Compound, Symmetry, Method, Remark, Result, measured
CoHf3Se6, R-3, DFT (r2SCAN), -, E_f -1.31 eV per atom, -
KBi(CO3)2, C2/c, DFT (r2SCAN), -, C 2p orbital occupancy per atom 1.4; centre of gravity of the occupied C 2p states with respect to the top of the valence band -5.72 eV; O 2p orbital occupancy per atom 4.8; centre of gravity of the occupied O 2p states with respect to the top of the valence band -3.00 eV, -
La2CuGa, Pmmn, DFT (r2SCAN), "metallic, and in good metals electrons carry most of the heat", "κe (Wiedemann–Franz, 300 K) 5.6 W/(m K); K/μ 2.54; speed of longitudinal sound waves 3.08 km s⁻¹; shear wave velocity 1.57 km s⁻¹; mean acoustic wave velocity 1.76 km s⁻¹; Debye temperature TD 179 K; κ_min 0.41 W/(m K)", -
GeP2Se6, R3, r2SCAN+rVV10, -, average net Bader charge per Ge atom 1.01 e; average net Bader charge per P atom 0.39 e; average net Bader charge per Se atom -0.30 e, -
AgSnVO5, C2/c, hybrid DFT (HSE06), -, calculated band gap Eg 2.80 eV, -
CsEr2Cu3S5, Cmcm, DFT (r2SCAN), -, electron effective mass mn* (density of states) 1.1 m_e; effective density of states at the conduction band edge at 300 K 2.8e+19 per cm³; energy separation to the next conduction band 0.00 eV; hole effective mass 1.6 m_e; effective hole mass for density of states calculations 2.5 m_e; effective density of states for holes at T = 300 K 9.7e+19 per cm³, -
SrCoF4, I41/a, r2SCAN+U shifted to the HSE06 gap, -, RI (long-wavelength limit) 1.49; high-frequency dielectric constant 2.22; RI at 589 nm 1.50; optical birefringence (λ → ∞) 0.001; refractive-index anisotropy at 589 nm 0.001; νd 80, "SrCoF4 (phase not stated): refractive index = 1.492 (at 589 nm, middle principal value)"
K4HfTe4, P4_2/nmc, r2SCAN+rVV10, -, centre of gravity of the occupied Te 5p states with respect to the top of the valence band -1.10 eV, -
C10H40Mn2N10S6Sn2, P-1, r2SCAN+rVV10, -, manganese electric field gradient (Vzz) 1.46 ×10²¹ V/m²; asymmetry parameter of the electric field gradient at Mn 0.96; magnitude of the Mn quadrupole coupling constant 11.7 MHz; maximum manganese nuclear quadrupole resonance (NQR) frequency 3.11 MHz; tin electric field gradient (Vzz) 12.1 ×10²¹ V/m²; asymmetry parameter of the electric field gradient at Sn 0.79, -
Re3Se4Br, P21/c, DFT (r2SCAN), -, E(VB) − E(VB−1) 0.00 eV, -
C9H10HoN3O9, P-1, r2SCAN+rVV10, -, C45 3.9 GPa; C46 -0.6 GPa; C56 -1.0 GPa, -
C7H6N2S2, P2_1/c, hybrid DFT (HSE06), -, calculated direct band gap 3.57 eV; calculated electronic band gap Eg with SOC included 3.50 eV, -
half-Heusler NbIrGe, -, DFT (r2SCAN), -, electron effective mass mn* (density of states) 0.60 m_e; effective density of states at the conduction band edge at 300 K 1.2e+19 per cm³; energy separation to the next conduction band 1.18 eV; hole effective mass 0.71 m_e; effective hole mass for density of states calculations 3.0 m_e; effective density of states for holes at T = 300 K 1.3e+20 per cm³, -
CeAc4N5, I4, DFT (r2SCAN), -, E_f -1.36 eV per atom, -
Ti4PdCu, Cmmm, DFT (r2SCAN), -, palladium electric field gradient (Vzz) -5.36 ×10²¹ V/m²; asymmetry parameter of the electric field gradient at Pd 0.07; magnitude of the Pd quadrupole coupling constant 85.6 MHz; maximum palladium nuclear quadrupole resonance (NQR) frequency 25.7 MHz; copper electric field gradient (Vzz) -3.72 ×10²¹ V/m²; asymmetry parameter of the electric field gradient at Cu 0.05, -
Rb3GdSb2O6, P-3m1, DFT (r2SCAN), -, Sb 5s orbital occupancy per atom 1.3; centre of gravity of the occupied Sb 5s states with respect to the top of the valence band -6.51 eV; Sb 5p orbital occupancy per atom 1.8; centre of gravity of the occupied Sb 5p states with respect to the top of the valence band -3.15 eV; O 2p orbital occupancy per atom 5.1; centre of gravity of the occupied O 2p states with respect to the top of the valence band -2.15 eV, -
Ta2WRh, P4/mmm, DFT (r2SCAN), -, electronic density of states N(EF) with SO coupling 0.62 per eV per atom; E_coh (SOC) 7.27 eV per atom, -
CsK2IrO2, Pnnm, r2SCAN+rVV10, -, hole effective mass along the b axis 17 m_e, -
TlAtCl4, Fddd, r2SCAN+rVV10, -, average net Bader charge per Tl atom 0.79 e; average net Bader charge per At atom 1.38 e; average net Bader charge per Cl atom -0.54 e, -
Rb2PtH6, Fm-3m, DFT (r2SCAN), -, E_f -0.47 eV per atom, -
N2TeS2, C2/m, r2SCAN+rVV10, -, nitrogen electric field gradient (Vzz) -11.5 ×10²¹ V/m²; asymmetry parameter of the electric field gradient at N 0.01; magnitude of the N quadrupole coupling constant 5.66 MHz; maximum nitrogen nuclear quadrupole resonance (NQR) frequency 4.25 MHz; tellurium electric field gradient (Vzz) 1.57 ×10²¹ V/m²; asymmetry parameter of the electric field gradient at Te 0.04, -
Y3MgAg, Cmcm, DFT (r2SCAN), -, resistivity–mean free path product along the worst axis 37.3 ×10⁻¹⁶ Ω m²; transport spin polarization -22 %, -
SrYRh4, F-43m, DFT (r2SCAN), -, average net Bader charge per Sr atom 1.24 e; average net Bader charge per Y atom 1.70 e; average net Bader charge per Rh atom -0.74 e, -
La3AgSi2, Pnma, DFT (r2SCAN), -, dNN(Ag–Si) 2.65 Å; dNN(La–Ag) 3.14 Å; dNN(La–Si) 3.18 Å, -
LiSr2Al(CN2)4, C2/c, DFT (r2SCAN), -, magnitude of the Al quadrupole coupling constant 1.87 MHz; maximum aluminum nuclear quadrupole resonance (NQR) frequency 0.499 MHz, -
Y3Rh2IrSn3, P-62m, DFT (r2SCAN), -, reflection dip wavelength λ_dip 680 nm; reflectivity at the bottom of the spectral dip 42 %, -
LaBi2O4Cl, P4/mmm, hybrid DFT (HSE06), -, calculated band gap Eg 2.20 eV, "LaBi2O4Cl (P21/c): band gap = 2.79 eV (powder, optical absorption edge)"
AsTe3, Cmmm, r2SCAN+rVV10, -, C11 122 GPa; C12 35.5 GPa; C13 32.3 GPa; C22 89.0 GPa; C23 72.5 GPa; C33 80.1 GPa, -
La8Co3Rh, Cm, DFT (r2SCAN), -, resistivity–mean free path product along the worst axis 46.8 ×10⁻¹⁶ Ω m², -
Cs3NpF6, C2/m, r2SCAN shifted to the HSE06 gap, -, index of refraction for b-polarized light (589 nm) 1.51; refractive index along c* at a wavelength of 589 nm 1.51; RI at 589 nm (along a) 1.54, -
V2CrSi, Ama2, DFT (r2SCAN), -, real permittivity ε′ at 633 nm 2.6; imaginary relative permittivity (2nk) at 633 nm 37, -
MgCdSnO4, Imma, r2SCAN shifted to the HSE06 gap, -, RI (long-wavelength limit) 1.89; high-frequency dielectric constant 3.57; RI at 589 nm 1.94; optical birefringence (λ → ∞) 0.055; refractive-index anisotropy at 589 nm 0.060; νd 22, -